formula, symmetry, case, method, remark, result, observed
ScLuO3, P2_1/m, -, DFT (PBEsol), -, lowest zone-center optical phonon frequency (negative if imaginary) 113.1 cm^-1; mean high-frequency relative permittivity 4.848; orientationally averaged refractive index in the long-wavelength limit 2.202, -
LiI, P-3m1, "ε = +1% along [1-100], all other strain components zero", rev-vdW-DF2, -, lowest zone-center optical phonon frequency (negative if imaginary) 47.13 cm^-1, -
In4BSb5, R3m, -, rMS-RPBEl, -, density of states within about 0.2 eV of the Fermi energy 0.083 states/eV per atom, -
Tl3H2Br, Immm, under 1.5 GPa, r2SCAN meta-GGA, -, lowest zone-center optical phonon frequency (negative if imaginary) -28.38 cm^-1, -
B19 IrW, Pmma, "biaxially strained by +1.6% in the (001) plane, cell otherwise fixed", HSE06 hybrid DFT, -, density of states within about 0.2 eV of the Fermi energy 0.497 states/eV per atom; ⟨vF⟩ 6.270 10⁵ m/s; energy difference ΔE with respect to the unstrained lattice 21.29 meV atom⁻¹; average in-plane stress (tensile positive) 13.87 GPa, -
Ir2RhAl3, Cmmm, -2% biaxial strain in the (001) plane, HSE06 hybrid DFT, "doubtful: the average over energy may be far from the value at the Fermi level itself, and can even change the other way", density of states within about 0.2 eV of the Fermi energy 0.184 states/eV per atom, -
Ge5Sn, I-4m2, -, GFN1-xTB (tight binding), -, cell volume per atom 25.5 Å³/atom, -
WRh, Pmma, -, HISS, -, lowest zone-center optical phonon frequency (negative if imaginary) -55.47 cm^-1, -
Zr3As, Pm-3n, -, optPBE-vdW, without LO-TO splitting, maximum zone-center phonon frequency (no LO-TO splitting) 235 cm^-1, -
RbTe, Pbam, -, r2SCAN meta-GGA, -, volumetric mass density 4.393 g/cm³; mean nearest-neighbour distance 3.226 Å; unit-cell edge length a 5.886 Å; b-axis lattice constant 11.20 Å; c 4.889 Å; average distance from Rb to its 11 nearest neighbors 3.822 Å, "a = 11.151, b = 5.854, c = 4.821 Å (Rietveld refinement of powder diffraction data, on the paper's own axes)"
ZnCuAu, P3m1, -, r²SCAN+SOC, -, density of states within about 0.2 eV of the Fermi energy 0.273 states/eV per atom; ⟨vF⟩ 11.22 10⁵ m/s, -
Zr4AgCu, P4/mmm, -, DFT (PBEsol), without LO-TO splitting, maximum zone-center phonon frequency (no LO-TO splitting) 208 cm^-1, -